[hybrid DFT (HSE06)] hexagonal Ba2HgAuAs2 (P-6m2): ΔE_f = -0.86 eV atom⁻¹
[PBEsol+D3(BJ)] trigonal ordered CdS0.5Te0.5 (P3m1): cell volume per atom = 28.4 Å3/atom
[HISS] hexagonal Co3Si (P6_3/mmc) (remark: without LO-TO splitting): maximum zone-center phonon frequency (no LO-TO splitting) = 381 1/cm
[hybrid DFT (HSE06)] Al4NP2As (P-4m2): calculated band gap = 1.66 eV
[rSCAN] rhombohedral In2Al3As3Bi2 (R3m), in the unit cell of In2Al3As3Sb2: near-Fermi-level density of states (DOS, window half-width ≈ 0.2 eV) = 0.089 states/eV per atom
[optB86b-vdW] tetragonal K2SrLa3Ca6 (I4mm) (remark: doubtful: it includes the strain energy of another functional's geometry): ΔE_f = 0.15 eV atom⁻¹
[DFT (r2SCAN)] orthorhombic Sr2Pt2In (Immm): cell volume per atom = 25.2 Å3/atom [experiment: Sr2Pt2In (C2/c): volume 24.86 Å³/atom (diffraction)]
[hybrid DFT (HSE06)] rhombohedral SrCaPt3Zn (R3m), at a pressure of 10 GPa: lowest optical-branch frequency at the BZ center (negative for an imaginary mode) = 86.11 1/cm